Compound & Symmetry & Functional & Remark & Volume [Å³/atom] & experiment \\
\hline
ordered InAs$_{0.4}$Sb$_{0.6}$ & I-4m2, No. 119 & DFT (PBE) & - & 33.7 & - \\
ordered Cd$_{0.5}$Hg$_{0.5}$S & P3m1, No. 156 & SevenNet-0 (machine-learned potential) & - & 26.7 & - \\
SnSi$_{2}$Ge$_{3}$N$_{8}$ & Pm, No. 6 & DFT (PBEsol) & - & 12.4 & - \\
Bi$_{3}$SbTe$_{6}$ & Cm, No. 8 & PBE+D3(BJ) & - & 33.1 & - \\
scandium vanadium nitride (ScV$_{4}$N$_{5}$) & P4/mmm, No. 123 & SevenNet-0 (machine-learned potential) & - & 15.4 & - \\
Nb$_{3}$Se$_{2}$S$_{4}$ & P1, No. 1 & PBE+D3(BJ) & - & 19.4 & - \\
lanthanum silver copper selenide (La$_{2}$AgCuSe$_{4}$) & Pma2, No. 28 & DFT (PBEsol) & - & 23.4 & - \\
GeSb$_{2}$Te$_{4}$ & R3m, No. 160 & optB88-vdW & - & 33.4 & - \\
CaAsP$_{2}$ & C2/m, No. 12 & r2SCAN meta-GGA & - & 21.3 & - \\
InGaSeTe & R3m, No. 160 & r²SCAN+D3(BJ) & - & 29.9 & - \\
monoclinic NaOH & P21/m & SevenNet-0 (machine-learned potential) & doubtful & 11.3 & volume = 10.98 Å³/atom (diffraction) \\
ordered InP$_{0.5}$Sb$_{0.5}$ & R3m, No. 160 & DFT (PBEsol) & - & 29.9 & - \\
ZnGeO$_{3}$ & C2/m, No. 12 & MACE-MPA-0 (machine-learned potential) & - & 11.1 & - \\
SnSeS & Imma, No. 74 & r2SCAN meta-GGA & - & 25.4 & - \\
K3Au3Sb2 & R-3m & PET-MAD-S 1.6 (machine-learned potential) & - & 30.6 & volume = 29.83 Å³/atom (diffraction) \\
alpha-cristobalite GeO2 & P41212 & SevenNet-l3i5+D3(BJ) (machine-learned potential) & - & 14.6 & GeO2 (P42/mnm): volume = 9.26 Å³/atom (diffraction) \\
NbPt2 & Immm & PET-OMAD-S (machine-learned potential) & - & 15.5 & volume = 15.60 Å³/atom (diffraction) \\
GeSn$_{3}$Si$_{2}$N$_{8}$ & Pm, No. 6 & DFT (PBEsol) & - & 13.7 & - \\
Ga$_{2}$Al$_{2}$As$_{3}$P & Fmm2, No. 42 & SevenNet-l3i5 (machine-learned potential) & - & 22.9 & - \\
AlInPO5 & P1 & r2SCAN meta-GGA & - & 11.5 & - \\
ordered Ge$_{0.2}$Si$_{0.8}$ & C2/m, No. 12 & DFT (PBEsol) & - & 20.9 & - \\
Si$_{2}$GeC & P3m1, No. 156 & DFT-LDA & - & 14.7 & - \\
Cs2LiGaCl6 & R-3m & DFT (PBE) & - & 28.1 & - \\
rock-salt AlP & Fm-3m & rSCAN & - & 16.0 & - \\
indium telluride (In$_{2}$Te$_{5}$) & I4/m, No. 87 & DFT (PBE) & - & 36.7 & In2Te5 (C2/c): volume = 35.19 Å³/atom (diffraction) \\
SiSn & Imm2 & DFT-LDA & - & 26.1 & - \\
aluminum antimonide (AlSb) & I-4m2, No. 119 & DFT (PBE) & - & 23.4 & AlSb (F-43m): volume = 28.86 Å³/atom (diffraction) \\
TaNb2Se6 & C2/m & PBE+D3(BJ) & - & 20.8 & - \\
GaAlNAs & P3m1, No. 156 & r2SCAN meta-GGA & - & 16.5 & - \\
wurtzite InAs & - & MACE-MPA-0 (machine-learned potential) & - & 29.7 & InAs (F-43m): volume = 27.79 Å³/atom (diffraction) \\
intermetallic InSn$_{3}$ & Fm-3m, No. 225 & DFT (PBEsol) & doubtful: the k-mesh, or the interpolation on it, may be too coarse & 26.3 & - \\
Sb$_{8}$Te$_{3}$Se$_{2}$S$_{7}$ & Pm, No. 6 & PBE+D3(BJ) & - & 26.1 & - \\